monoclinic TlGaS2 (C2/c): calculated and measured properties

Direct gap
- calculated, HSEsol: 2.30 eV
- calculated, DFT-r2SCAN: 2.12 eV
- calculated, r2SCAN+rVV10: 2.00 eV
- calculated, DFT-HSE06: 2.38 eV
- measured: 2.62 eV (smallest direct gap, monoclinic, single crystal, low temperature, exciton peak plus estimated exciton binding energy, exciton absorption)

Density
- calculated, r2SCAN+rVV10: 5.71 g/cm³
- calculated, HSEsol: 5.73 g/cm³
- calculated, DFT-r2SCAN: 5.56 g/cm³
- measured: 5.72 g/cm³ (single crystal, 293 K)

Electronic dielectric constant
- calculated, DFT-r2SCAN: 6.32
- calculated, r2SCAN+rVV10 shifted to the HSE06 gap: 6.47
- measured: 6.35 (in the basal plane, 300 K, Wemple-DiDomenico fit to the visible and near-infrared index)